- AgXeI [P4/nmm]: r2SCAN+D4 D_calc 4.84 g/cm^3
- Ru7Sc4Ge6 [Im-3m]: DFT-r2SCAN net magnetic moment μ 0.00 μ_B/atom
- SiO2 in the laumontite (LAU) framework at 0.8 bar and 335 K, 20% xenon in krypton, pressure swing down to 0.02 bar: VASP (rev-vdW-DF2) uptake difference q_ads − q_des 0.645 mmol/g
- NaH [P63/mmc]: DFT-r2SCAN volume per atom 13.9 Å^3/atom; vs observed: NaH (Fm-3m): volume = 14.53 Å³/atom (diffraction)
- YBi2O4I [P4/mmm]: r2SCAN+rVV10 volume per atom 18.2 Å^3/atom; vs observed: volume = 18.14 Å³/atom (diffraction)
- AlZn3KS5(010) slab [Pmn21]: r2SCAN+rVV10 surface formation energy 0.39 J/m²
- 4H-SiC, doped with 10^20.2 cm⁻³ Al, grown at 2200 °C with anion share 1: our DFT code (r2SCAN) log10 of the p-type carrier density in 1/cm³ 19.77, acceptor transition level relative to the VBM 0.160 eV, log10 of the compensating charge concentration in cm⁻³ 15.72, μ − μ_sat -0.480 eV
- PaAl4 [I4/mmm]: BEEF-vdW computed energy band gap 0.00 eV
- Cu2Ca3P2S [P63/mmc]: r2SCAN+rVV10 ΔH_f -1.34 eV atom⁻¹
- TlCo2Lu [Pmma]: DFT-r2SCAN net magnetic moment μ 0.00 μ_B/atom
- Hf2Se [P-3m1], (0001) surface, another cut: r2SCAN+rVV10 surface formation energy 1.86 J/m²
- +0.53%-strained InP with Cd doping of 1×10¹⁵ cm⁻³: effective-mass theory with HSE06 parameters and dopant level, in ionisation statistics temperature of free-carrier freeze-out 75.3 K
- IrCr [Pmma]: DFT-PBE ΔH_f -0.23 eV atom⁻¹
- CuCsBr3 [C2221]: r2SCAN+rVV10 D_calc 4.88 g/cm^3
- Zn2CuTe3(010) slab [Cmc21]: DFT-PBE surface formation energy 0.25 J/m²
- TiN on nitride planes Al·Al·Al·Al·Al·Al·Al·Al·Ga on GaN at −2.4% strain, In in channel plane 3: our DFT code (PBE) (remark: planes in order from the GaN) sheet carrier density 21.6 10¹²/cm², average barrier height 1.93 eV, minimum intralayer buckling δ_min of the nitride planes 0.61 Å, depth of the two-dimensional electron system (2DES) 5.97 Å, energy splitting between quantized subbands 1.17 eV